geikielite (MgTiO3)
functional: PBEsol
formation energy: -3.04 eV atom⁻¹
lab value: formation enthalpy -1570 kJ/mol, or -3.26 eV/atom (298 K, Kubaschewski's thermochemical tables)

Sr2CoO2Cl2 in I4/mmm
functional: r2SCAN-L
remark: doubtful: it includes the strain energy of another functional's geometry
formation energy: -2.33 eV atom⁻¹

intermetallic YIn2Al in #123
functional: HSE06
formation energy: -0.46 eV atom⁻¹

intermetallic CaMgLaAg in #99
functional: BEEF-vdW
formation energy: -0.20 eV atom⁻¹